First-principles data

| Formula | Space group | Case | Theory | Result | lab value |
|---|---|---|---|---|---|
| Ag1 C6 F5 | Cmcm | - | HSE06+D3 | calculated E_g (direct) 4.686 eV; orientationally averaged effective hole mass (harmonic average) 1.020 m₀ | - |
| Ca3 Ge1 O1 | Imma | +2% uniaxial strain along [100] | HSE03 | calculated E_g (direct) 0.412 eV | unstrained Ca3 Ge1 O1 (Imma): band gap 0.8 eV (powder, diffuse reflectance) |
| C1 S2 | P42/mnm | at 0.5 GPa | GLLB-SC | calculated E_g (direct) 4.431 eV | - |
| C7H6IN3O4S2 | P1 | - | r²SCAN+D3(BJ)-ATM | calculated E_g (direct) 3.567 eV | - |